Q: What does DD-r²SCANH give for Sc2ZnSnO6 (No. 146) (uniaxial [0001] strain of -2%)?
A: The theoretical smallest direct gap is 5.908 eV.

Q: What does r2SCAN give for Ag2Al2STe3 (C2) (at 1.5 GPa)?
A: The theoretical smallest direct gap is 1.782 eV.

Q: What does HSE06 give for Zn2SnTe2Se2 (P2) (at 4 GPa)?
A: The theoretical smallest direct gap is 0.545 eV.

Task: estimate the DD-RSH-CAM result for PN2Cl5 (No. 1).
Answer: theoretical smallest direct gap 6.286 eV

Q: What does HSE06 give for TlNbO3 (No. 99)?
A: The theoretical smallest direct gap is 3.613 eV.

In experiments on unstrained AgGaS2 (I-42d), the band gap is 2.64 eV (optical absorption edge).
Q: What does DD-r²SCANH give for chalcopyrite AgGaS2 (uniaxial [110] strain of -1.2%)?
A: The theoretical smallest direct gap is 2.604 eV.

Q: What does PBEsol give for Fr2Ga2P2O (No. 12)?
A: The theoretical smallest direct gap is 1.090 eV.

Q: What does HSE06 give for Hg3Zn2Te5 (No. 119) (+2.4% axial strain along [001] at fixed cross-section)?
A: The theoretical smallest direct gap is 0.542 eV, the strain energy is 3.379 meV/atom and the applied uniaxial stress (σ > 0 for tension) is 1.365 GPa.

Q: What does rSCAN give for AlAsGeSe (No. 156)?
A: The theoretical smallest direct gap is 1.406 eV.

Q: What does HSE06 give for α-PbO2 (Pbcn) (+3.6% shear strain between [001] and [100])?
A: The theoretical smallest direct gap is 0.381 eV, the strain energy is 3.179 meV/atom and the shearing stress (τ) is 2.103 GPa.

Task: estimate the HSE06 result for Ba2AlNbO6 (No. 225) (uniaxial [111] strain of -1.2%).
Answer: theoretical smallest direct gap 4.445 eV

In the lab, unstrained CrSi2 (P6222) shows a smallest direct gap of 0.67 eV (optical absorption).
Q: What does PBE0-1/3 give for C40 CrSi2 (uniaxial [0001] strain of -1.2%)?
A: The theoretical smallest direct gap is 2.960 eV.

Q: What does GW (G0W0@PBE) give for half-Heusler TiPtGe (F-43m) (-1.6% biaxial strain in the (001) plane)?
A: The theoretical smallest direct gap is 2.183 eV.

Task: estimate the r²SCAN+rVV10 result for double perovskite MgLa2TiO6.
Answer: theoretical smallest direct gap 3.743 eV

Task: estimate the r²SCAN0 result for In2AlN3 (P-3m1) (-1.6% biaxial strain in the (0001) plane).
Answer: theoretical smallest direct gap 3.472 eV

Task: estimate the HSE06 result for K2TeSe3 (No. 9) (with the lattice vectors of K2TeS3).
Answer: theoretical smallest direct gap 2.596 eV